## HgO (space group R-3, No. 148)
r²SCAN+rVV10 results
net magnetization: 0.00 Bohr magnetons per atom

## Rb2PtI6 (space group Fm-3m, No. 225)
r2SCAN results
calculated electronic band gap: 0.61 eV
observed: band gap = 1.33 eV (powder)

## trirutile CoSb2O6
PBE results
net magnetization: 0.00 Bohr magnetons per atom

## Fe3Co2Ni9P7 (space group P-6)
PBEsol results
net magnetization: 0.12 Bohr magnetons per atom

## Mo2IrB2 (space group Pnnm, No. 58), no spin
r2SCAN results
cell volume per atom: 11.2 Å³ per atom
observed: Mo2IrB2 (Pnnm): volume = 11.20 Å³/atom (diffraction)

## TlCdO2Cl (space group P-3m1, No. 164)
rev-vdW-DF2 results
cell volume per atom: 18.5 Å³ per atom

## KAu3Te2 (space group P-3m1, No. 164)
HSEsol results
calculated smallest valence-to-conduction band separation at the same k-point: 2.05 eV
ρ: 7.62 g/cm^3
E_hull (compound itself excluded from the hull): 33 meV/atom

## GeVO4 (space group I41md)
r2SCAN results
maximum on-site magnetic moment: 0.80 Bohr magnetons
μ_0M: 0.00 T
energy of the lowest non-ferromagnetic order relative to the ferromagnetic state: -4 meV per magnetic atom

## LaCoSi (space group I41md, No. 109)
r2SCAN results
net magnetization: 0.00 Bohr magnetons per atom

## TaOs (space group Pm-3m)
PBE results
net magnetization: 0.00 Bohr magnetons per atom

## VTcI6 (space group R3)
r²SCAN+rVV10 results
cell volume per atom: 34.5 Å³ per atom

## Mg5Co2O7 (space group C2/m, No. 12)
r²SCAN+U results
cell volume per atom: 9.4 Å³ per atom

## TlI-type TlCl
PBE results
formation enthalpy: -1.03 eV per atom
observed: TlCl (Pm-3m): formation enthalpy = -204.1 kJ/mol (298 K)

## Li4MnO4F (space group I-4, No. 82)
HSE06 results
calculated smallest valence-to-conduction band separation at the same k-point: 3.74 eV
ρ: 2.67 g/cm^3

## LuIrSe3 (space group Pnma, No. 62)
HSE06 results
calculated smallest valence-to-conduction band separation at the same k-point: 1.06 eV

## Ti5Mo5Ge2B4 (space group Cm, No. 8)
PBEsol, Reuss's bound at 300 K results
Reuss-averaged bulk modulus at 300 K (PBEsol): 212 GPa